Compound & Space group & System & Method & Volume [A^3/atom] & experiment \\
\hline
Sc2TaS5 & P2/c & - & r2SCAN+rVV10 & 20.6 & - \\
triclinic BaNi2SiO6 & P1 & - & r2SCAN+U & 12.4 & - \\
tetragonal BaLaV2O6 & P4/nmm & - & r2SCAN+U & 12.2 & - \\
orthorhombic Mg2Pd2H & Cmce & - & PBEsol & 13.2 & - \\
LiAl5S8 & F-43m & - & r2SCAN & 17.9 & - \\
monoclinic Sr3YScAs4 & P21/m & - & r2SCAN & 28.9 & - \\
cubic ZnCo2S4 & Fd-3m & - & r2SCAN & 15.7 & - \\
tetragonal barium zirconate & I4/mcm & - & r2SCAN & 14.9 & BaZrO3 (Pm-3m): volume = 14.73 Å³/atom (diffraction) \\
Sc2ZrTe5 & C2/m & no spin & r2SCAN+rVV10 & 30.7 & - \\
half-Heusler HfPtGe & - & - & r2SCAN & 19.2 & - \\
Sb2F7 & P21/m & - & r2SCAN+rVV10 & 14.8 & - \\
NbVTe3 & P3m1 & - & r2SCAN+rVV10 & 25.1 & - \\